formula & space group & theory & remark & result & measured \\
\hline
HfBaLi₂S₄ & #121 & HSE06 & - & calculated min. direct gap 4.08 eV; calculated band-gap energy (incl. SOC) 3.84 eV; calculated smallest same-k valence-to-conduction gap with SOC 4.02 eV & - \\
olivine MgLiPO₄ & - & r2SCAN & - & calculated min. direct gap 6.48 eV & - \\
C₇H₇N₃O & #14 & r2SCAN+rVV10 & - & calculated min. direct gap 3.35 eV & - \\
TaCa₅N₅ & #57 & r2SCAN & - & calculated min. direct gap 2.03 eV; calculated band-gap energy (incl. SOC) 1.98 eV & - \\
SnCdHgSe₄ & #82 & HSE06 & - & calculated min. direct gap 1.28 eV; calculated band-gap energy (incl. SOC) 1.14 eV; calculated smallest same-k valence-to-conduction gap with SOC 1.14 eV & - \\
TlNaCsAs & #44 & r2SCAN+rVV10 & - & calculated min. direct gap 0.45 eV; calculated band-gap energy (incl. SOC) 0.15 eV & - \\
SrMgCrP₂O₈ & #2 & HSE06 & - & calculated min. direct gap 4.29 eV & - \\
CsLiBaP2O7 & P21/c & HSE06 & - & calculated min. direct gap 6.71 eV; calculated band-gap energy (incl. SOC) 6.71 eV & - \\
AlBi₂Se₄Br & #12 & HSE06 & - & calculated min. direct gap 1.97 eV; calculated band-gap energy (incl. SOC) 1.55 eV; calculated smallest same-k valence-to-conduction gap with SOC 1.66 eV & - \\
AlAgSiTe₄ & #82 & HSE06 & - & calculated min. direct gap 2.43 eV; calculated band-gap energy (incl. SOC) 1.52 eV; calculated smallest same-k valence-to-conduction gap with SOC 2.19 eV & - \\
C₂H₅FeN₂O₂S & #14 & HSE06 & - & calculated min. direct gap 3.41 eV & - \\
M'-TaTbO₄ & - & HSE06 & 4f levels left out & calculated min. direct gap 6.11 eV; calculated band-gap energy (incl. SOC) 5.63 eV; calculated smallest same-k valence-to-conduction gap with SOC 6.06 eV & TaTbO4 (C2/c): band gap = 4.0 eV (optical transmittance) \\
KAuI₄O₁₂ & #1 & r2SCAN & - & calculated min. direct gap 2.59 eV; calculated band-gap energy (incl. SOC) 2.54 eV & - \\
C₈H₁₈N₂S & #2 & HSE06 & - & calculated min. direct gap 3.89 eV; calculated band-gap energy (incl. SOC) 3.89 eV & - \\
ZrAg₃TlTe₄ & #215 & r2SCAN+rVV10 & - & calculated min. direct gap 2.16 eV; calculated band-gap energy (incl. SOC) 1.57 eV & - \\
Tm2Sn2O7 & Fd-3m & HSE06 & 4f levels left out & calculated min. direct gap 4.50 eV; calculated band-gap energy (incl. SOC) 4.48 eV; calculated smallest same-k valence-to-conduction gap with SOC 4.48 eV & - \\
Rb₂N₃Br & #127 & HSE06 & - & calculated min. direct gap 5.23 eV; calculated band-gap energy (incl. SOC) 5.23 eV & - \\
C₁₅H₁₃N₃O₂ & #2 & HSE06 & - & calculated min. direct gap 3.99 eV; calculated band-gap energy (incl. SOC) 4.00 eV & - \\
Mg₃Cs₄F₁₀ & #64 & HSE06 & - & calculated min. direct gap 8.57 eV; calculated band-gap energy (incl. SOC) 8.53 eV & - \\
Ta₂ZnO₆ & #60 & HSE06 & - & calculated min. direct gap 4.73 eV; calculated band-gap energy (incl. SOC) 4.61 eV; calculated smallest same-k valence-to-conduction gap with SOC 4.67 eV & band gap = 4.36 eV \\
GaCaSbO₅ & #15 & r2SCAN & - & calculated min. direct gap 3.25 eV; calculated band-gap energy (incl. SOC) 3.25 eV & - \\
HgNa₆Cl₈ & #225 & HSE06 & - & calculated min. direct gap 4.00 eV; calculated band-gap energy (incl. SOC) 3.97 eV; calculated smallest same-k valence-to-conduction gap with SOC 3.97 eV & - \\
La₆Ge₂RuS₁₄ & #143 & HSE06 & - & calculated min. direct gap 2.21 eV; calculated band-gap energy (incl. SOC) 2.20 eV & - \\
Ag2Ga2TeSe3 & C2 & HSE06 & - & calculated min. direct gap 1.37 eV; calculated band-gap energy (incl. SOC) 1.27 eV; calculated smallest same-k valence-to-conduction gap with SOC 1.27 eV & - \\
C₁₄H₂₈CoNa₂O₂₀ & #2 & HSE06 & - & calculated min. direct gap 3.73 eV & - \\
SrHoIO6 & P-31c & HSE06 & 4f levels left out & calculated min. direct gap 4.65 eV; calculated band-gap energy (incl. SOC) 4.54 eV; calculated smallest same-k valence-to-conduction gap with SOC 4.63 eV & - \\
K₆ICl₅ & #12 & r2SCAN+rVV10 & - & calculated min. direct gap 5.06 eV; calculated band-gap energy (incl. SOC) 4.83 eV & - \\
C₁₃H₁₁ClO₃S & #2 & HSE06 & - & calculated min. direct gap 4.52 eV; calculated band-gap energy (incl. SOC) 4.48 eV & - \\
SnNaF₅ & #15 & HSE06 & - & calculated min. direct gap 6.96 eV; calculated band-gap energy (incl. SOC) 6.97 eV; calculated smallest same-k valence-to-conduction gap with SOC 6.97 eV & - \\
ZrZnBa₂Te₅ & #36 & HSE06 & - & calculated min. direct gap 0.73 eV; calculated band-gap energy (incl. SOC) 0.42 eV; calculated smallest same-k valence-to-conduction gap with SOC 0.46 eV & - \\
PdTlRbCl₄ & #47 & HSE06 & - & calculated min. direct gap 2.80 eV; calculated band-gap energy (incl. SOC) 2.67 eV; calculated smallest same-k valence-to-conduction gap with SOC 2.79 eV & - \\
K₅RbO₃ & #12 & HSE06 & - & calculated min. direct gap 1.84 eV; calculated band-gap energy (incl. SOC) 1.76 eV & - \\